SiO2 (P6322) (-2.4% uniaxial strain along [11-20]) was studied in DFT (PBEsol), where its onset of strong absorption (10 per μm) equals 7.719 eV, its reflectance at 589 nm equals 4.176 %, its refractive index at 589 nm equals 1.514, its extinction coefficient at 589 nm equals 0.000, its refractive index at 193 nm equals 1.690 and its extinction coefficient at 193 nm equals 0.003. Measurements on unstrained SiO2 (amorphous, fused silica) find a refractive index of 1.459 (fiber).

Within LAK, Y4HfSi3O14 (R-3m) (remark: doubtful: it includes the strain energy of another functional's geometry) is found to have a formation energy of -3.50 eV per atom.

Within HSE06 hybrid DFT, NaAg2AlCl6 (R3) (+2.4% biaxial strain in the (10-10) plane, other dimensions held) is found to have a computed band gap of 4.24 eV.

Within DFT (PBEsol), rocksalt CdS (Fm-3m) (+3.6% biaxial strain parallel to (111)) is found to have a volume of 20.4 Å³ per atom. When unstrained CdS (F-43m) is measured, the volume is 24.81 Å³/atom (diffraction).

Rb4CuAgP2 (Cm) was studied in DFT-LDA (remark: doubtful: it includes the strain energy of another functional's geometry), where its energy relative to the C2/m order with 100% unlike pairs equals 1.847 meV/atom.

Mo2RhCu5 (Amm2) (lattice fixed to that of Mo2RhCo5) was studied in DFT (PBEsol), where its computed band gap equals 0.00 eV.

KBaP (F-43m) ((110)-plane biaxial strain: +2.4%, cell clamped out of plane) was studied in r2SCAN meta-GGA, where its mean electron effective mass equals 0.27 electron masses.

Within r2SCAN meta-GGA, CoMn2TiO6 (R3) (remark: without LO-TO splitting) is found to have a highest zone-center phonon frequency of 663 cm⁻¹.

Mg3InN3 (P6_3/mmc) was studied in r2SCAN meta-GGA, where its volume equals 14.5 Å³ per atom.

Ca3Ga2O6 (R-3c) was studied in SevenNet-0+D3(BJ) (machine-learned potential) (remark: without LO-TO splitting), where its highest zone-center phonon frequency equals 711 cm⁻¹.

Within r2SCAN meta-GGA, MnIrCoSn (F-43m) is found to have a formation energy of -0.31 eV per atom.

Within DFT (PBEsol), Ga4Al3P2As5 (Imm2) (at 4 GPa) is found to have a volume of 21.0 Å³ per atom.

Rb2FeSe2O6 (R-3m) was studied in MACE-MPA-0 (machine-learned potential), where its bulk modulus equals 48 GPa.

ordered Ba0.25Sr0.75ZrO3 (Amm2) was studied in SG4, where its volume equals 14.0 Å³ per atom.

FeCoCl3I (P1) was studied in DFT (PBEsol), where its density equals 3.367 g/cm³, its mean distance to the nearest neighbour equals 2.283 Å, its lattice constant a equals 5.674 Å, its lattice constant b equals 5.946 Å, its lattice constant c equals 6.387 Å and its mean distance from the Fe site to its 4 nearest neighbours equals 2.324 Å.

Within r2SCAN meta-GGA, SrCa2Cu9 (R-3m) (-3% biaxial strain parallel to (0001)) is found to have a density of states within about 0.4 eV of the Fermi level of 0.422 states/eV per atom, an energy relative to the unstrained cell of 11.53 meV/atom and a mean in-plane stress, positive in tension of -3.545 GPa.